DFT results

SnS2, atomically thin sheet, +2.4% in-plane biaxial strain; DFT (r2SCAN); lowest optical phonon at the zone centre (negative if imaginary) 194.5 cm⁻¹
SnAlFe6C2 (P4/mmm, No. 123), P4/mmm configuration, 67% heteroatomic pairs; hybrid DFT (HSE06); net magnetic moment 1.3 μB/atom
B4BiAsSb2 (Amm2), +1.6% biaxial strain in the (001) plane, other dimensions held; hybrid DFT (HSE06); mean distance to the nearest neighbour 2.198 Å; shortest distance from As to its first shell of neighbours 2.136 Å; longest distance from As to its first shell of neighbours 2.224 Å
Ni2Mn (C2/m, No. 12), uniaxial [010] strain of +0.75%; DFT (r2SCAN); lattice constant a 4.303 Å; lattice constant b 7.729 Å; lattice constant c 2.548 Å; density 8.341 g/cm³; mean distance to the nearest neighbour 2.494 Å; shortest distance from Mn to its first shell of neighbours 2.522 Å
Nb2O5 (Pmma, No. 51); DFT-PBEsol; volume 12 Å³/atom; vs measured: Nb2O5 (C2/c): volume 11.91 Å³/atom (diffraction)
C18H10F6 (P-1, No. 2); DD-PBE0; calculated band gap 2.9 eV
CrNa6S4 (P6_3mc, No. 186), spins antiparallel between neighbouring (0001) planes; DFT-PBEsol; density of states within about 0.4 eV of the Fermi level 0.377 states/eV per atom; largest spin moment on one atom 3.033 μB; energy relative to the ferromagnetic start 40.47 meV per Cr atom
AlScAgLiSe4 (Ama2, No. 40); AK13 (remark: doubtful); hole mass (harmonic mean over directions) 1.606 m_e
bcc Cu; optB88-vdW; volume 12 Å³/atom; vs measured: Cu (Fm-3m): volume 11.81 Å³/atom (diffraction)
B8 AlAs, +2% isotropic strain within the (0001) plane; hybrid DFT (HSE06); volume 19 Å³/atom; vs measured: unstrained AlAs (F-43m): volume 22.67 Å³/atom (diffraction)
Ge2Ga2Te5 (P-3m1, No. 164), +1% isotropic strain within the (0001) plane; MN15-L; density of states within about 0.2 eV of the Fermi level 0.303 states/eV per atom
CoIrSc4 (P4/mmm, No. 123); DFT-PBEsol; volume 19 Å³/atom